[LDA] C15 Mo2Zr [No. 227], vanadium substitutional on Zr, site fraction 1/8: D(E) averaged from about 0.4 eV below to about 0.4 eV above E_F = 0.708 states/eV per atom
[PBEsol] InIr2Ti [No. 123], (110) surface, 6.3 Å thick: calculated band gap E_g = 0.00 eV
[PBEsol] LaLuO2 [No. 166]: D(E) averaged from about 0.2 eV below to about 0.2 eV above E_F = 0.259 states/eV per atom, Voigt–Reuss–Hill shear modulus = 98.30 GPa, Young's modulus (Voigt–Reuss–Hill average) = 238.4 GPa, c11 = 278.4 GPa, c12 = 67.51 GPa, c13 = 84.42 GPa
[PBEsol] AlInCu2S2Se2 [No. 5], (100) surface, 8.3 Å thick: conduction band minimum below the vacuum level = 3.91 eV
[SG4] ZnCuAgSiTe4 [No. 82], Ga_Si, site fraction 1/4: substitutional energy = -0.67 eV
[HSE06] stannite SnHgCu2S4, Al_Sn, site fraction 1/4 (remark: doubtful: it includes the strain energy of another functional's geometry): substitutional energy = -1.18 eV
[r2SCAN] SnTiPb2O6 [No. 146], Al_Pb (site 2 of 2), site fraction 1/8: total magnetic moment per cell = 1 μB, largest local spin magnetic moment μ_spin = 0.236 μB
[r2SCAN+rVV10] BiTeS2O [No. 129]: volume = 20.6 Å³/atom
[HSE06] L12 Rh3Ta, (111) surface, 6.7 Å thick: calculated band gap E_g = 0.00 eV
[HSE06] NbSiSb [P4/nmm], (101) surface, 6.6 Å film: WF = 4.76 eV
[BEEF-vdW] Ti5Si2N3 [Immm]: calculated band gap E_g = 0.00 eV
[PBEsol] CuAu2 [No. 139]: formation enthalpy = -0.05 eV per atom
[PBEsol] VAgK2Cl6 [No. 164], Va_K^{0}, 30-site supercell, all Δμ = 0 relative to the elemental phases: E_form = 3.19 eV
[PBEsol] Ta8NiPt3 [P422]: formation enthalpy = -0.39 eV per atom
[PET-OMat-S (machine-learned potential)] ZrYPSe [No. 160], Va_Y^{0}, 28-site supercell, all Δμ = 0 relative to the elemental phases: E_form = 2.82 eV
[PBEsol] antimony sesquioxide [No. 14]: volume = 16.1 Å³/atom [observed: Sb2O3 (Fd-3m): volume = 17.10 Å³/atom (diffraction)]
[PET-OMat-S (machine-learned potential)] AuPdRhZr [No. 47], Co_Pd, site fraction 1/8: substitutional energy = 0.89 eV
[r2SCAN+rVV10] Hf3Te2 [No. 139], Fe_Hf (13-fold site), site fraction 1/15: a-axis lattice constant = 3.672 Å, lattice parameter c = 18.19 Å, ⟨d_NN⟩ (dopant site, 13-fold coordination) = 3.193 Å, relative change in volume per atom = -0.945 %
[PBEsol] Sc5Si2Te2 [Cmce], (001) surface, 10.8 Å film: surface energy γ = 1.28 J m-2
[HSE06] In8P5Sb3 [No. 8], Va_In^{0} (site 2 of 8), 32 atoms/cell: calculated highest occupied to lowest unoccupied eigenvalue gap = 0.000 eV
[r2SCAN] Cu2Ti [No. 194]: D(E) averaged from about 0.4 eV below to about 0.4 eV above E_F = 0.751 states/eV per atom, spin polarization near E_F = 17.82 %, largest local spin magnetic moment μ_spin = 1.273 μB
[LDA] Hf2ZrNi [P4/mmm], (110) surface, 8.9 Å film: calculated band gap E_g = 0.00 eV
[r2SCAN+rVV10] Sn4AsSeS2 [No. 10], As_Se^{0}, 32 atoms/cell: D(E) averaged from about 0.4 eV below to about 0.4 eV above E_F = 0.349 states/eV per atom
[r2SCAN] Al2CuYb [No. 12], Va_Cu^{0} (site 2 of 2), 36-site supercell, all Δμ = 0 relative to the elemental phases (remark: doubtful: it includes the strain energy of another functional's geometry): E_form = 1.04 eV
[r2SCAN] In12La3Mg [No. 123], Sr_La (site 1 of 2), site fraction 1/6: D(E) averaged from about 0.4 eV below to about 0.4 eV above E_F = 0.418 states/eV per atom
[PBEsol] Ag2SnSiTe4 [Fmm2], neutral Sn interstitial, 32-atom cell: D(E) averaged from about 0.4 eV below to about 0.4 eV above E_F = 0.152 states/eV per atom
[SCAN+rVV10] InSiTe3, two-dimensional crystal: conduction band minimum below the vacuum level = 4.44 eV
[PBEsol] Al4CoRu3 [No. 139], (100) surface, 6.2 Å thick: D(E) averaged from about 0.2 eV below to about 0.2 eV above E_F = 0.975 states/eV per atom, spin polarization near E_F = -17.95 %, largest local spin magnetic moment μ_spin = 0.814 μB
[PBEsol] CdTlSb, (010)-oriented film, approximately 10 Å thick: calculated band gap E_g = 0.23 eV
[PBEsol] ZnCaAs [No. 12], (010) surface, 8.4 Å thick: IP = 3.36 eV
[MACE-MPA-0 (machine-learned potential)] Ca4SrBaO6 [No. 12]: bulk modulus = 89 GPa
[B3PW91] Cs3GeF7 [No. 127]: calculated largest E_g near the Fermi energy = 7.136 eV, calculated highest occupied to lowest unoccupied eigenvalue gap = 7.136 eV